Calculations on thallium oxide (Tl₂O) (R-3m) with r2SCAN+rVV10 yield a cell volume per atom of 22.6 Å³/atom. Measurements on Tl2O (R-3m) find a volume of 22.51 Å³/atom (diffraction).

With PBEsol, we obtain for yttrium tantalum oxide (YTaO₄) (P2₁) an a-axis lattice constant of 5.133 Å, a unit-cell edge length b of 5.178 Å and a lattice constant c of 5.333 Å.

With PBEsol, we obtain for the (100) facet of nickel indium antimonide (Ni₂InSb) (Pmn2₁) (7.6 Å thick film) an average distance from each atom to its closest neighbor of 2.525 Å, a z_max − z_min of the slab's atomic positions of 6.114 Å and a minimum atomic pair distance r_min of 2.512 Å.

With PBEsol, we obtain for the (010) surface of ReCoP (Pnma) (7.5 Å film) a work function φ of 5.16 eV.

Calculations on a sheet of orthorhombic Te₂W (2 layers thick) with rev-vdW-DF2 yield a D(E) averaged from about 0.2 eV below to about 0.2 eV above E_F of 0.182 states/eV per atom.

With LDA, we obtain for the (100) HInO₂ surface (Pmn2₁) (8.1 Å thick film) a surface energy per unit area of 1.51 J/m2.

Calculations on substitutional Br on the S site (Br_{S}) (next to 3 Al and 1 Ga) in gallium aluminum sulfide (GaAlS₃) (P-1) (1 in every 18 substituted) with RPBE+D3 (remark: doubtful: the moment doesn't fit the electron count, so bands are partly filled on this k-mesh) yield a total spin moment per cell of 0.666 μB and a largest local magnetic moment (spin contribution) of 0.129 μB.

Calculations on a neutral Mo vacancy in 2H-MoTe2 (P63/mmc) (24-atom cell, Mo-rich) with LDA (remark: doubtful: it includes the strain energy of another functional's geometry) yield a formation energy E_f of 3.09 eV.

With r²SCAN, we obtain for the (111) surface of antifluorite Mg2Sn (Fm-3m) (15.7 Å film) a calculated band gap of 0.45 eV. Experimentally, bulk Mg2Sn (Fm-3m) has a band gap of 0.33 eV (0 K, indirect).

Calculations on the (11-20) AlB2-type B₂Hf surface (P6/mmm) (7.8 Å thick film) with PBEsol yield a surface energy per unit area of 3.98 J/m2.

With r²SCAN, we obtain for W substituting for Ti in C49 TiSi2 (Cmcm) (1 in 10) a substitution energy of 1.97 eV.

With PBE, we obtain for GaAl5As6 (Pmm2) an a-axis lattice constant of 4.059 Å, a unit-cell edge length b of 12.18 Å and a lattice constant c of 5.726 Å.

Calculations on a neutral Al vacancy defect (Vac_{Al}) in magnesium aluminum boride (MgAlB₄) (Immm) (pure-element reservoirs, 24-atom supercell) with PET-OMAD-S (machine-learned potential) yield a formation energy E_f of 1.79 eV.

Calculations on the (001) facet of hafnium cobalt germanide (Hf₃Co₂Ge₃) (Cmcm) (19.7 Å thick film) with PBEsol yield an average distance from each atom to its closest neighbor of 2.491 Å, a z_max − z_min of the slab's atomic positions of 18.61 Å and a minimum atomic pair distance r_min of 2.309 Å.

Calculations on As₄Bi₃Ga₄In₄Sb (R3m) with r2SCAN+D3(BJ)-ATM yield an energy relative to the composition-weighted average of InGaAsBi and InGaAsSb in their R3m forms of 1.415 meV/atom.

With LDA, we obtain for AsMgPSi (I2₁2₁2₁) a cell volume per atom of 21.6 Å³/atom.

With LDA, we obtain for Ge₂O₈SiSn (P2) (remark: doubtful) a directional harmonic mean hole mass ⟨1/m_h*⟩⁻¹ of 1.953 m₀.

With LDA, we obtain for the (100) surface of HfWO4 (Pmn21) (9.1 Å film) a work function φ of 3.06 eV.

Calculations on Ge7C (P-43m) with PBEsol yield an a-axis lattice constant of 5.415 Å.

With r²SCAN, we obtain for the neutral B interstitial (Bᵢ) in sodium gold lead germanide (Na₂Au₂PbGe) (Cm) (pure-element reservoirs, 24-atom supercell) (remark: doubtful: it includes the strain energy of another functional's geometry) a formation energy E_f of 1.81 eV.

Calculations on potassium thallium chloride (KTlCl₂) (P4/mmm) with r²SCAN (remark: doubtful: it includes the strain energy of another functional's geometry) yield an energy relative to the composition-weighted average of KCl and TlCl in their Fm-3m forms of -1.91 meV/atom.

Calculations on α-AlF3 (R-3c) with rVV10 yield a cell volume per atom of 10.9 Å³/atom. Experiment gives it a volume of 10.90 Å³/atom (diffraction).

With PBE, we obtain for the (110) intermetallic LiPd₂Cu surface (Fm-3m) (8.5 Å thick film) (remark: doubtful) a D(E) averaged from about 0.2 eV below to about 0.2 eV above E_F of 0.537 states/eV per atom.

With PBEsol, we obtain for Ni2CuZn3 (P4/mmm) a lowest zone-center optical phonon frequency (negative if imaginary) of 108.0 1/cm.